rev-vdW-DF2 run on VNbCSn in P-6m2, no. 187 finished: volume per atom = 14.6 Å3/atom
PET-MAD-S 1.6 (machine-learned potential) run on Sc2Te in P63/mmc finished: volume per atom = 26.4 Å3/atom
r2SCAN+rVV10 run on Zr3B4 in Immm finished: volume per atom = 12.1 Å3/atom
DFT-HSE06 run on CaIr2B2 in Fddd finished: volume per atom = 14.5 Å3/atom; vs lab value: volume = 14.59 Å³/atom (diffraction)
PET-OMAD-S (machine-learned potential) run on cadmium carbodiimide (CdCN2) in R-3m, no. 166 finished: volume per atom = 13.1 Å3/atom; vs lab value: volume = 13.10 Å³/atom (diffraction)
vdW-DF3-opt1 run on HgHfS2 in R-3m, no. 166 finished: volume per atom = 25.6 Å3/atom
r2SCAN+SOC run on PtTa7 in I4/mmm, no. 139 finished: volume per atom = 17.5 Å3/atom
BEEF-vdW run on Mo2W3Ta2 in R-3m, no. 166 finished: volume per atom = 16.6 Å3/atom
DFT-PBEsol run on LaCuAlGa2 in Fmm2 finished: volume per atom = 18.8 Å3/atom
DFT (LDA) run on ordered SnSe1.5Te0.5 in P-6m2, no. 187 finished: volume per atom = 25.5 Å3/atom
DFT-PBEsol run on Al2CuAg in Pmmm, no. 47 finished: volume per atom = 14.7 Å3/atom
MACE-MPA-0 (machine-learned potential) run on TaScN2 in P6_3/mmc, no. 194 finished: volume per atom = 10.8 Å3/atom